Task: estimate the HSE06 result for Mo₂Ru in I4/mmm, No. 139.
Answer: N(E) within ~0.2 eV of E_F 0.838 states/eV per atom and Fermi velocity averaged over the Fermi surface 5.524 10⁵ m/s

Q: What does PBEsol give for Hf₂ZrTiN₄ in P3m1, No. 156?
A: The E_f is -1.82 eV/atom.

Task: estimate the r2SCAN+SOC result for Hf₃Ti₃Mo₂Ga₄ in C2/m, No. 12.
Answer: calculated energy band gap 0.00 eV

Q: What does LDA give for CdHg₂ZnTe₃S in Cm, No. 8 (remark: doubtful: it includes the strain energy of another functional's geometry)?
A: The energy relative to the composition-weighted average of CdHg₂ZnTe₄ and CdHg₂ZnS₄ in their Cm forms is 25.32 meV per atom.

Task: estimate the r2SCAN+rVV10 result for TaMoS₃Te in P3m1, No. 156 (remark: doubtful: it includes the strain energy of another functional's geometry).
Answer: E_f -0.85 eV/atom

Task: estimate the r²SCAN result for Zn₂Mg₂SeTe₃ in R3m, No. 160 (using the Cd₂Mg₂SeTe₃ cell parameters).
Answer: static k value 10.2

Q: What does PBEsol give for HfSiGe2O8 in Cmmm?
A: The bulk modulus K is 236 GPa.

Q: What does PBEsol give for Ge₂SeS₂ in Cc, No. 9?
A: The bulk modulus K is 8 GPa.

Q: What does HSE06+D3(BJ) give for GeSbSe₃ in R3̄, No. 148 (under uniaxial strain of +1% in the [11̄00] direction)?
A: The calculated E_g^dir is 0.347 eV, the strain-induced change in total energy is 0.497 meV per atom and the axial stress under uniaxial loading (tensile positive) is 0.626 GPa.

Task: estimate the r²SCAN result for MgNb₂O₅ in Cmcm, No. 63 (using the MgTi₂O₅ cell parameters).
Answer: mean distance to the closest neighbouring atom 1.871 Å and avg. 1NN shell distance (Nb site) 1.751 Å

Q: What does HSE06 give for GePbC₃ in R3̄m, No. 166?
A: The calculated energy band gap is 0.00 eV.

Q: What does r²SCAN give for rock-salt ScN?
A: The V/N is 11.5 Å³/atom.
Experimentally, it has a volume of 10.94 Å³/atom (diffraction).

Q: What does r²SCAN give for FrRuCl₄F₂ in P1̄, No. 2 (remark: not the ground state)?
A: The E_f is -1.52 eV/atom.

Q: What does HSE12s give for Au₂AgIn₂Sn in P4̄m2, No. 115 (-2.25% isotropic strain within the (001) plane)?
A: The N(E) within ~0.2 eV of E_F is 0.288 states/eV per atom and the average in-plane normal stress (+ tensile, − compressive) is -1.332 GPa.

Task: estimate the PBEsol result for MgSbSe₂I in C2/m, No. 12 (under uniaxial strain of +1.6% in the [100] direction).
Answer: static k value 27.5

Q: What does PBEsol give for wurtzite BP (+1.5% isotropic strain within the (101̄0) plane)?
A: The calculated E_g^dir is 2.576 eV.
In the lab, BP (F-43m) shows a smallest direct gap of 4.25 eV (film, photo- and electroreflectance).

Task: estimate the PET-OMat-S (machine-learned potential) result for LiCuGa₂Se₃S in Cm, No. 8.
Answer: transverse sound velocity v_t of the polycrystalline aggregate 2.390 km s⁻¹ and Debye temperature from elastic constants 282.7 K

Task: estimate the PBEsol+D3 result for CdHg2ZnTe4 in P-4m2 (-2% biaxial strain in the (110) plane).
Answer: V/N 31.1 Å³/atom

Task: estimate the r²SCAN result for TlIn₄I₄Br in Immm, No. 71.
Answer: calculated energy band gap 1.53 eV

Q: What does r²SCAN give for Rb3WO3F3 in R3 (remark: without LO-TO splitting)?
A: The maximum zone-center phonon frequency (no LO-TO splitting) is 919 cm-1.

Task: estimate the HSE06 result for ScAgCuIn in F4̄3m, No. 216 (remark: without LO-TO splitting).
Answer: maximum zone-center phonon frequency (no LO-TO splitting) 213 cm-1

Q: What does PBEsol give for SnGe₂S₆ in Fdd2, No. 43 (remark: without LO-TO splitting)?
A: The maximum zone-center phonon frequency (no LO-TO splitting) is 425 cm-1.

Q: What does WC give for A15 Nb₃Si (under uniaxial strain of -0.5% in the [110] direction)?
A: The N(E) within ~0.2 eV of E_F is 1.357 states/eV per atom.

Q: What does MACE-MPA-0 (machine-learned potential) give for YAu₂AgGa₂ in P3̄m1, No. 164?
A: The bulk modulus K is 85 GPa.